DFT results

Zr2TaN3 [Immm] by MACE-MPA-0 (machine-learned potential) => bulk modulus 286 GPa
Li₂PtSn [F-43m] by DFT-PBEsol => formation energy -0.66 eV/atom
YInSe₂ [R-3m] by SCAN (remark: doubtful: it includes the strain energy of another functional's geometry) => formation energy -1.48 eV/atom
PdTa₂S₄Se₂ [C2/m] by rev-vdW-DF2 => volume 20.2 Å³/atom
Nb2MoCN2 [Amm2] by DFT-HSE06 => volume 10.6 Å³/atom
4Hb-TaS2 [P63/mmc], +0.5% biaxial strain in the (0001) plane by HSE06+D3(BJ) => density of states within about 0.4 eV of the Fermi level 0.411 states/eV per atom, energy relative to the unstrained cell 0.771 meV/atom, mean in-plane stress, positive in tension 1.368 GPa
inverse perovskite Sc₃InN by LDA (VWN) => computed band gap 0.00 eV
CaIrO3-type magnesium metagermanate by DFT-HSE06 => computed band gap 4.71 eV; vs lab value: MgGeO3 (Pbca): optical gap 5.68 eV (polycrystal, 295 K, diffuse reflectance)
In2AlGaSe6 [P1], at 4 GPa by DFT-HSE06 => computed smallest direct gap 1.995 eV
HfFeIrIn [F-43m], -2.4% biaxial strain in the (110) plane by AM05 => computed band gap 0.00 eV
Pb3HgSe4 [P4/mmm] by PET-OMat-S (machine-learned potential) (remark: without LO-TO splitting) => highest zone-center phonon frequency 147 cm-1
Zr3S2Se4 [P-3m1] by PET-MAD-S 1.6+D3(BJ) (machine-learned potential) => volume 24.5 Å³/atom
GaAlS2Se [Cm], +1% biaxial strain in the (100) plane by HSE12 => computed smallest direct gap 3.429 eV, energy relative to the unstrained cell 1.261 meV/atom, mean in-plane stress, positive in tension 0.853 GPa
CdZn2Te3 [C2221] by PET-OMat-S (machine-learned potential) => lowest optical phonon at the zone centre (negative if imaginary) 38.64 cm⁻¹, mean lattice thermal conductivity at 300 K 5.211 W/(m K), mean lattice thermal conductivity at 300 K with a single isotope of each element 5.314 W/(m K)
CaY₂S₃O [Cm] by SevenNet-0 (machine-learned potential) => volume 23.3 Å³/atom
BaIn₂PbO₆ [R-3] by HISS => computed band gap 4.18 eV
SiTe [Cmc21], -3% biaxial strain in the (010) plane, other dimensions held by GW (G₀W₀@r²SCAN) => computed smallest direct gap 1.097 eV
ScInSb₂S₆ [R3m], +1.5% biaxial strain in the (0001) plane by r²SCAN+rVV10 (remark: without LO-TO splitting) => highest zone-center phonon frequency 324 cm-1
ScB₃As₄ [P-4m2] by DFT-PBEsol => formation energy -0.07 eV/atom
Mg₂Zn₂Se₃Te [Cm] by optPBE-vdW => mean electron effective mass 0.13 m_e
MgCu₂SnS₄ [P-42m] by DFT-r2SCAN => formation energy -0.75 eV/atom
β-cristobalite silica [I-42d] by Tersoff (force field) (remark: without LO-TO splitting) => highest zone-center phonon frequency 1230 cm-1; vs lab value: SiO2 (P42/mnm): highest zone-centre phonon 966.2 cm⁻¹ (Raman)
Mg₃Zn₂S₅ [R-3m] by DFT-HSE06 => computed band gap 2.46 eV
AlScIn₂N₄ [C2/m] by SOGGA => hole mass (harmonic mean over directions) 0.467 m_e
CaPd₂AsP₃ [Imm2] by BEEF-vdW => volume 20.6 Å³/atom
ScAgGa [P-6m2], +1.5% uniaxial strain along [1-100] by DFT-r2SCAN => lowest optical phonon at the zone centre (negative if imaginary) 95.54 cm⁻¹
TlInTi₂O₇ [C2] by r²SCAN+D3(BJ)-ATM => hole mass (harmonic mean over directions) 1.353 m_e, highest zone-centre vibration of the computed cell 867.3 cm⁻¹, energy of mixing from In2Ti2O7 and Tl2Ti2O7 in the C2/m structure -1.053 meV/atom
NaPt₂Se₃ [R-3m] by Hartree-Fock (remark: doubtful: it relaxed to a cell whose proportions differ from the given one's by over 8%) => shear modulus (Hill average) 11.06 GPa, Young's modulus (Hill average) 29.77 GPa, elastic constant C11 108.5 GPa, elastic constant C12 32.48 GPa, elastic constant C13 10.50 GPa
Mg₃Y [I4/mmm] by r²SCAN+SOC => volume 24.9 Å³/atom
L10 CoPt [P4/mmm], +2.4% uniaxial strain along [110] by DFT-PBEsol (remark: without LO-TO splitting) => highest zone-center phonon frequency 222 cm-1
2H-tin disulfide [P-3m1] by r²SCAN+D3(BJ) (remark: doubtful: two programs disagree under rVV10) => lattice thermal conductivity along the c axis at 300 K 2.236 W/(m K); vs lab value: SnS2 (P-3m1): thermal conductivity 3.45 W/(m K) (nanostructure, 16 nm, in the basal plane, 295 K, microfabricated thermoelectric measurement platform)
Ca₃MgO₄ [Cmmm] by DFT-r2SCAN => static dielectric constant 17.6; vs lab value: Ca3MgO4 (alloy, Fm-3m): static permittivity 10 (film, 15 nm, capacitance-voltage)